Calculations on Pd2ZnSiO5 (space group I41/a, tetragonal) with r2SCAN yield a calculated minimum vertical gap between the valence and conduction bands of 1.16 eV. With r²SCAN+rVV10, we obtain for MoSnSe5 (space group P1, triclinic) a calculated minimum vertical gap between the valence and conduction bands of 0.27 eV. With r²SCAN+rVV10, we obtain for NiBi2SiS6 (space group P1, triclinic) a calculated minimum vertical gap between the valence and conduction bands of 1.30 eV. With HSE06, we obtain for K4SeSCO3 (space group P3m1, trigonal) a calculated minimum vertical gap between the valence and conduction bands of 3.03 eV and a calculated band gap with SOC of 2.95 eV. Calculations on Ge3As2Se3 (space group P2) with r²SCAN+rVV10 yield a calculated minimum vertical gap between the valence and conduction bands of 0.98 eV. Calculations on RbScC2O6 (space group C2/c, monoclinic) with HSE06 yield a calculated minimum vertical gap between the valence and conduction bands of 6.01 eV. When KClO3 (P21/m) is measured, the band gap is 8.0 eV (reflection and photoemission yield spectra). With r2SCAN, we obtain for KClO3 (space group P-4m2, tetragonal) a calculated minimum vertical gap between the valence and conduction bands of 5.05 eV. Calculations on InFeZnO4 (space group P-6m2, hexagonal) with r²SCAN+U yield a calculated minimum vertical gap between the valence and conduction bands of 1.85 eV. With r²SCAN+rVV10, we obtain for SnAl2ZnO5 (space group C2/m, monoclinic) a calculated minimum vertical gap between the valence and conduction bands of 2.67 eV. With HSE06, we obtain for Sc2GeSe4 (space group Fd-3m, cubic) a calculated minimum vertical gap between the valence and conduction bands of 1.29 eV and a calculated band gap with SOC of 1.21 eV. With HSE06, we obtain for Ga5K12Ge7H41 (space group Pm, monoclinic) a calculated minimum vertical gap between the valence and conduction bands of 3.97 eV. Calculations on V7Mg3Si5O20 (space group C2/m, monoclinic) with r²SCAN+U yield a calculated minimum vertical gap between the valence and conduction bands of 2.66 eV.